Calculated properties

Pb2SSe (R-3m) | r2SCAN | calculated band gap 0.7 eV [experiment: PbS0.5Se0.5 (alloy, Fm-3m): band gap 0.33 eV (300 K)]
Na6SbPTe8 (Amm2) | r2SCAN | calculated band gap 0.0 eV
HgSO4 (F-43m) | PBE+SOC | calculated band gap 1.8 eV [experiment: HgSO4 (Pmn21): band gap 4.13 eV (298 K, UV-Vis-NIR transmittance)]
ScInO3 (R-3), +1% biaxial strain in the (0001) plane | HSE06 | calculated band gap 4.5 eV
Pb3S2Se (P-3m1), -1.6% biaxial strain in the (0001) plane | LDA | calculated band gap 0.0 eV
Zr2AuCuSi4 (P-4m2) | PBE | calculated band gap 0.0 eV
Ba2FeTaO6 (P4/mmm), -3% uniaxial strain along [110] | PBEsol (remark: not the ground state) | calculated band gap 0.0 eV
cubic double perovskite Ba2ScTaO6, P4/mmm order with 100% unlike pairs | SCAN | calculated band gap 3.6 eV [experiment: Ba2ScTaO6 (Fm-3m): band gap 4.66 eV (powder, diffuse reflectance)]
B3N2P (Imm2), +3% shear strain between [001] and [100] | PBE+D3 | calculated band gap 0.8 eV
MgZn2Se3 (Imm2), +4.5% uniaxial strain along [001], other dimensions held | HSE06@PBE | calculated band gap 2.4 eV
SrAl2TiO6 (R32), at 3 GPa | GLLB-SC | calculated band gap 3.5 eV
SnSiO4 (P21), at 3 GPa | RPBE+D3 | calculated band gap 2.4 eV
LiBaP (P-62m) | GW (G0W0@PBE) | calculated band gap 1.4 eV
orthorhombic indium(II) sulfide, at 1 GPa | PBE0@PBE | calculated band gap 1.9 eV [experiment: InS (orthorhombic, Pnnm) at ambient pressure: band gap 2.07 eV (4.2 K)]
Mg2SSe (R3m), at 3 GPa | GLLB-SC | calculated band gap 5.3 eV
dipotassium telluride (K2Te) (Fm-3m), +1% biaxial strain in the (110) plane | GW (G0W0@LDA) | calculated band gap 3.4 eV
WSeTe (P3m1) | SCAN | calculated band gap 0.3 eV
ReLi2Cl6 (R-3) | HSEsol (remark: not the ground state) | calculated band gap 2.6 eV
GdRuNiSi2 (I-4m2), +2.25% uniaxial strain along [001], other dimensions held | LDA (VWN) | calculated band gap 0.0 eV
ZrGeSi4N8 (R3m), -1% biaxial strain in the (11-20) plane | PBEsol | calculated band gap 1.2 eV
InSc3O6 (Pm), at 8 GPa | GW (G0W0@PBEsol) | calculated band gap 4.4 eV
Ge3Si3N8 (R3), -3.6% biaxial strain in the (0001) plane, other dimensions held | HSE06@PBE | calculated band gap 5.0 eV
InGa5As6 (P3m1), -2% uniaxial strain along [0001] | PBEsol (remark: doubtful: the gap is so narrow that the bands may be crossed or inverted) | calculated band gap 0.1 eV
PtAg (P-6m2), +2.25% uniaxial strain along [0001] | PBEsol | calculated band gap 0.0 eV
Hf3BC2 (I4/mmm), at 16 GPa | PBEsol | calculated band gap 0.0 eV
NaLiBi2O6 (R3) | HSE06@PBE | calculated band gap 2.5 eV
Sc2InN3 (Immm), +2.4% biaxial strain in the (001) plane, other dimensions held | mBJ | calculated band gap 2.1 eV
CaMg2Sb2 (P-3m1) | PBE0@PBE | calculated band gap 1.9 eV
Fe2SiP (Pmc21), no spin | r2SCAN | calculated band gap 0.0 eV
10H-zinc monosulfide, started as P63mc (form 1) | PBE0@PBE | calculated band gap 4.2 eV [experiment: ZnS (phase not stated): band gap 3.66 eV (300 K)]
LiLaV2O7 (I-4m2), on the lattice of LiLaNb2O7 | r2SCAN | calculated band gap 0.5 eV
wurtzite zinc telluride (P63mc) | WC | calculated band gap 1.0 eV [experiment: ZnTe (P63mc): band gap 2.3 eV (nanostructure, micro-photoluminescence of single nanowires at room temperature)]